Be2CdZn2S5 (R3m), at 4 GPa by r²SCAN (remark: without LO-TO splitting) -> ω_max(Γ) 657 cm^-1
Sn₅SiC₂ (R3m, No. 160) by SG4 -> heat of formation 0.55 eV per atom
Ni₂Ti (Fd3̄m, No. 227), -1.6% uniaxial strain parallel to [001] by EAM (force field) -> lowest zone-center optical phonon frequency (negative if imaginary) 77.68 cm^-1
Sc2Se2Te (Immm) by PBEsol (remark: doubtful) -> static k value 24.8
GaZnScHf (F4̄3m, No. 216) by PBEsol -> volume per atom 17.6 Å^3/atom
Ge₅C₃ (Cm, No. 8), biaxially strained by +1% in the (001) plane by PBEsol -> lowest zone-center optical phonon frequency (negative if imaginary) 75.99 cm^-1
Cd₂Au₅Ag (I4/mmm, No. 139), in the AgAu₅In₂ lattice by HISS (remark: doubtful: it relaxed to a cell whose proportions differ from the given one's by over 8%) -> electronic density of states near the Fermi level (within about 0.2 eV) 0.219 states/eV per atom
PbTa₂ (I4/mmm, No. 139) by SOGGA (remark: without LO-TO splitting) -> ω_max(Γ) 165 cm^-1
InCaSr₂N₃ (P4/mmm, No. 123) by rVV10 (remark: doubtful: it includes the strain energy of another functional's geometry) -> heat of formation -0.56 eV per atom
Ti₃C₂As (P6₃/mmc, No. 194) by vdW-DF3-opt1 -> volume per atom 12.0 Å^3/atom
Al3NAs2 (I-4m2) by LDA -> volume per atom 17.3 Å^3/atom
ZnInGaTe2S2 (P1) by r²SCAN -> static k value 10.7
PdFe₂ (Fd3̄m, No. 227) by EAM (force field) -> longitudinal wave speed cL in a polycrystal 5.550 km/s, S-wave velocity of the polycrystalline material 2.849 km/s, Debye temperature derived from elastic moduli 405.8 K
YAlO₃ (yttrium orthoaluminate) (R3c, No. 161), in the BiAlO₃ lattice by HSE06 -> computed energy gap 6.82 eV
L12 Pt₃V by optB88-vdW -> volume per atom 15.1 Å^3/atom; vs measured: volume 14.49 Å³/atom (diffraction)
Au₄CaSr₃Sb₄ (Fmm2, No. 42) by HSE06 (remark: doubtful: the cell and its end members may not have kept one structure) -> SrAuSb–CaAuSb mixing energy (P6̄m2 endmembers as reference) 4.327 meV atom⁻¹